When θ-aluminium oxide is calculated with evGW0@r2SCAN, the calculated electronic band gap is 7.81 eV. When it is measured, the band gap is 7.4 eV (θ). When MgSbO3 (R-3) is calculated with HSE06, the calculated electronic band gap is 2.97 eV. We ran HSEsol on Ca₃ZnAl₃Ga₂ (P-62m) (on the lattice of Ca3ZnAl3Sn2) and found that its calculated electronic band gap is 0.00 eV. When TlPF6 (R-3) (on the lattice of TlAsF6) is calculated with DD-RSH-CAM, the calculated electronic band gap is 9.81 eV. When Al₂PSb (R3m) (+1.2% biaxial strain in the (0001) plane) is calculated with r2SCAN, the calculated electronic band gap is 0.78 eV. When Ga₄NAs₃ (Pmm2) (on the lattice of Ga4NP3) is calculated with HSE06, the calculated electronic band gap is 0.00 eV. We ran PBEsol+DMFT on TaNb₃Mo₃Al (R3) and found that its calculated electronic band gap is 0.00 eV. When LaWO₄ (Cmmm) is calculated with PBEsol+U, the calculated electronic band gap is 0.00 eV. When Sc₂AsPO₆ (R3m) is calculated with optB88-vdW, the calculated electronic band gap is 3.62 eV. We ran evGW0@r2SCAN on BaMgS₂O₈ (R-3) and found that its calculated electronic band gap is 9.61 eV. We ran LDA on GeSe₂ (germanium(IV) selenide) (P6₃mc) (-3% biaxial strain in the (0001) plane) and found that its calculated electronic band gap is 0.00 eV. In the lab, unstrained GeSe2 (amorphous) shows an optical gap of 2.2 eV (optical absorption). We ran r2SCAN0+SOC on Y₂AlInO₆ (P2₁/c) and found that its calculated electronic band gap is 7.05 eV. When Ir2CuAl4 (R-3m) (+1.5% shear strain between [1-100] and [11-20]) is calculated with HSE06, the calculated electronic band gap is 0.00 eV. When LuIn₂Te₂S₂ (Cm) is calculated with HISS, the calculated electronic band gap is 0.00 eV. We ran r2SCAN on AgGaSnSe₄ (I-4) and found that its calculated electronic band gap is 1.35 eV. Experimentally, AgGaSnSe4 (tetragonal) has a band gap of 1.7 eV. We ran HSEsol on Mg₂ScTaO₆ (R3) (+0.75% biaxial strain in the (0001) plane) and found that its calculated electronic band gap is 5.99 eV. We ran HSE06+D3(BJ) on Sc₄SSe₃Te₂ (R3m) and found that its calculated electronic band gap is 1.04 eV. We ran mBEEF on In₃GaAl₂As₆ (Pmm2) and found that its calculated electronic band gap is 0.85 eV. We ran DD-r2SCANH on rock-salt barium monoselenide (Fm-3m) and found that its calculated electronic band gap is 3.54 eV. In experiments on it, the band gap is 3.58 eV. When Sr3BPO3 (P63/mmc) is calculated with evGW0@r2SCAN, the calculated electronic band gap is 3.61 eV. When In₃BN₂P₂ (Pm) (on the lattice of Ga3BN2P2) is calculated with optB86b-vdW, the calculated electronic band gap is 0.00 eV. We ran HSE06 on Sn₃Ge₃S₂Se₂Te₂ (Cm) (remark: doubtful: it relaxed to a cell whose proportions differ from the given one's by over 8%) and found that its calculated electronic band gap is 0.83 eV. We ran r2SCAN on ZrTi2O6 (Cm) (at 5 GPa) and found that its calculated electronic band gap is 3.48 eV. We ran HSE06 on PbSn₂ZnSe₄ (Cm) and found that its calculated electronic band gap is 1.33 eV. When ZrTa₂W (P4/mmm) is calculated with vdW-DF-cx, the calculated electronic band gap is 0.00 eV. When MgZn3SeTe3 (R3m) is calculated with evGW0@r2SCAN, the calculated electronic band gap is 2.75 eV. We ran HSE06 on LaLuScMg₃ (I4/mmm) and found that its calculated electronic band gap is 0.00 eV. We ran HSE06 on AgHg₂InS₄ (I-42m) (+3% uniaxial strain along [001], other dimensions held) and found that its calculated electronic band gap is 0.89 eV. We ran HSE06 on In₅P₂Sb₃ (Imm2) and found that its calculated electronic band gap is 0.31 eV. When WPt2In (P4/mmm) is calculated with HSE06, the calculated electronic band gap is 0.00 eV. We ran r2SCAN on Cu₄Zn₂Si₂Se₅S₃ (P1) and found that its calculated electronic band gap is 1.27 eV. When MgTe (F-43m) (-1.2% uniaxial strain along [110]) is calculated with LC-ωPBE, the calculated electronic band gap is 7.77 eV. When unstrained MgTe (zincblende, F-43m) is measured, the band gap is 3.4 eV (direct, low temperature).